Computed values

- CaCu2Al (R-3m): OFR2 mean atomic volume 18.9 A^3/atom
- Ta4Fe2NiPdSn4 (No. 82): PBEsol mean atomic volume 17.8 A^3/atom
- Au2ZnSiSe4 (Pmn21): MACE-MPA-0+D3(BJ) (machine-learned potential) mean atomic volume 23.1 A^3/atom
- Ta5VCoSb (No. 25): PBEsol mean atomic volume 16.5 A^3/atom
- C4H4Cl2 (No. 2), P = 6 GPa: rVV10 mean atomic volume 10.2 A^3/atom
- Mg2PdAl (No. 123), uniaxially strained by -2.4% along [100]: PBEsol mean atomic volume 16.7 A^3/atom
- ZrTiIr (No. 74), biaxially strained by +0.5% in the (001) plane: PET-MAD-S 1.6 (machine-learned potential) mean atomic volume 17.9 A^3/atom
- Y5NbZn6 (No. 71): PET-MAD-S 1.6 (machine-learned potential) mean atomic volume 21.2 A^3/atom
- BaFeSb2O6 (No. 146): r2SCAN mean atomic volume 16.3 A^3/atom
- GaBiS (No. 12): HSE06+D3 mean atomic volume 27.8 A^3/atom
- Ni6CuAgGa4 (I4/mmm), +3% biaxial strain in the (100) plane: PET-MAD-S 1.6 (machine-learned potential) mean atomic volume 12.5 A^3/atom
- Cd3MnTe4 (R3m): PBEsol mean atomic volume 33.3 A^3/atom
- Hf2PdO (No. 63): PBEsol mean atomic volume 14.7 A^3/atom
- BaHfS3 (R-3): revTPSS mean atomic volume 26.5 A^3/atom
- NaZnSb (No. 129), biaxially strained by +1.5% in the (001) plane: r2SCAN mean atomic volume 24.7 A^3/atom; vs experiment: unstrained NaZnSb (P4/nmm): volume 24.61 Å³/atom (diffraction)
- K2BaIrO5 (Immm): r2SCAN mean atomic volume 15.9 A^3/atom